Bi₂HgSr₂ (Ibam, #72) / PBE+D3 / average volume per atom 36 Å3/atom
Nb2WMo (Cmmm) / PET-MAD-S 1.6 (machine-learned potential) / average volume per atom 17 Å3/atom
ordered Cd₀.₈Hg₀.₂S (R3m, #160) / MACE-MPA-0 (machine-learned potential) / average volume per atom 26 Å3/atom
SnCaGeO₅ (C2/c, #15) / rigid-ion Morse (force field) / average volume per atom 13 Å3/atom
NiCo₂Fe₃ (Cmmm, #65) / DFT-PBEsol / average volume per atom 11 Å3/atom
SnCuNi₂ (Ama2, #40) / MACE-MPA-0 (machine-learned potential) / average volume per atom 13 Å3/atom [measured: SnCuNi2 (Fm-3m): volume = 13.05 Å³/atom (diffraction)]
CsSbO₃ (Pm-3m, #221) / SevenNet-0 (machine-learned potential) / average volume per atom 15 Å3/atom
ZnMgSiO₄ (I2₁2₁2₁, #24) / DFT-PBEsol / average volume per atom 11 Å3/atom
Zr2Se3S (P21) / r2SCAN+D3(BJ) / average volume per atom 22 Å3/atom
cubic ZrBaO₃ (Pm-3m, #221) / DFT-PBEsol / average volume per atom 15 Å3/atom [measured: volume = 14.73 Å³/atom (diffraction)]
Hf2Ni2SiGe (P-4m2) / DFT-PBEsol / average volume per atom 16 Å3/atom
Ge₂Si (I-4m2, #119) / PET-MAD-S 1.6 (machine-learned potential) / average volume per atom 22 Å3/atom
IrCaO₃ (Cmcm, #63) / DFT-PBE / average volume per atom 12 Å3/atom [measured: volume = 11.34 Å³/atom (diffraction)]
ordered W₀.₅Mo₀.₅N (Cm, #8) / PET-OMat-S (machine-learned potential) / average volume per atom 10 Å3/atom
ZrAl₂O₅ (Cmcm, #63) / DFT-r2SCAN / average volume per atom 11 Å3/atom
Al₃TiO₆ (R3, #146) / DFT-PBEsol / average volume per atom 9 Å3/atom